Simulation summary

| crystal | space group | system | method | remark | top optical phonon [cm-1] | experiment |
|---|---|---|---|---|---|---|
| YSc₂AlN₄ | R3̄m, No. 166 | at 6 GPa | PET-OMat-S (machine-learned potential) | without LO-TO splitting | 667 | - |
| Ge₅Si₃ | Pm, No. 6 | - | PBEsol | without LO-TO splitting | 401 | - |
| tetragonal perovskite potassium niobate | - | -2% uniaxial strain along [001] | HSE06 | without LO-TO splitting | 624 | unstrained KNbO3 (orthorhombic perovskite, Amm2): highest zone-centre phonon = 602 cm⁻¹ (ceramic, 300 K, Raman scattering) |
| Ta₄WC₂N₃ | P3m1, No. 156 | - | PBEsol | without LO-TO splitting | 719 | - |
| Ba₂BeN₂ | I4/mmm, No. 139 | +1.5% uniaxial strain along [100], other dimensions held | PBEsol | without LO-TO splitting | 1167 | - |
| HfSiO4 | I41/amd | -2% biaxial strain in the (110) plane | SevenNet-l3i5 (machine-learned potential) | without LO-TO splitting | 994 | unstrained HfSiO4 (I41/amd): highest zone-centre phonon = 1022 cm⁻¹ (powder, Raman spectroscopy) |
| C₂ClNO | P1̄, No. 2 | at 6 GPa | rVV10 | without LO-TO splitting | 2237 | - |
| ThTlInF₆ | P6̄, No. 174 | +1.5% biaxial strain in the (0001) plane | PBEsol | without LO-TO splitting | 431 | - |
| Ba₂P | Fm3̄m, No. 225 | - | rev-vdW-DF2 | without LO-TO splitting | 186 | - |
| CuZnI₃Br | P1, No. 1 | - | rVV10 | without LO-TO splitting | 202 | - |
| MgScPtRh | F-43m | - | PET-OMAD-S (machine-learned potential) | without LO-TO splitting | 301 | - |
| F | Fmmm | at 2 GPa | SevenNet-l3i5+D3(BJ) (machine-learned potential) | doubtful: it relaxed to a cell whose proportions differ from the given one's by over 8%; without LO-TO splitting | 826 | - |
| HfZr₃C | Pm3̄m, No. 221 | - | BEEF-vdW | without LO-TO splitting | 486 | - |
| AuGaTe₂ | I4̄2d, No. 122 | - | r2SCAN | without LO-TO splitting | 198 | - |
| Co₃TlAl₂ | P4/mmm, No. 123 | on the lattice of Co3GeAl2 | PET-OMat-S (machine-learned potential) | without LO-TO splitting | 441 | - |
| Mn₂CoZn | P4mm, No. 99 | at 10 GPa | HSE06 | doubtful; without LO-TO splitting | 280 | - |
| L10 VIr | P4/mmm | - | PBEsol | without LO-TO splitting | 246 | - |
| TaRuNiCu | Pmmm, No. 47 | -2.4% biaxial strain in the (001) plane, other dimensions held | r2SCAN | without LO-TO splitting | 283 | - |
| NaMoCl₆ | R3̄, No. 148 | +1% uniaxial strain along [0001] | PBEsol | without LO-TO splitting | 360 | - |
| WTi5 | R32 | - | PBEsol | without LO-TO splitting | 303 | - |
| Ga₅As₃Se₃ | Pmm2, No. 25 | - | r2SCAN | without LO-TO splitting | 286 | - |
| Sn₃Si₅ | R3m, No. 160 | at 8 GPa | MACE-MPA-0 (machine-learned potential) | without LO-TO splitting | 460 | - |
| Ga5AlN2P4 | P3m1 | +1.6% biaxial strain in the (11-20) plane | SG4 | without LO-TO splitting | 600 | - |
| Ti₆Ga₂As | P6̄2m, No. 189 | - | PET-OMAD-S (machine-learned potential) | without LO-TO splitting | 315 | - |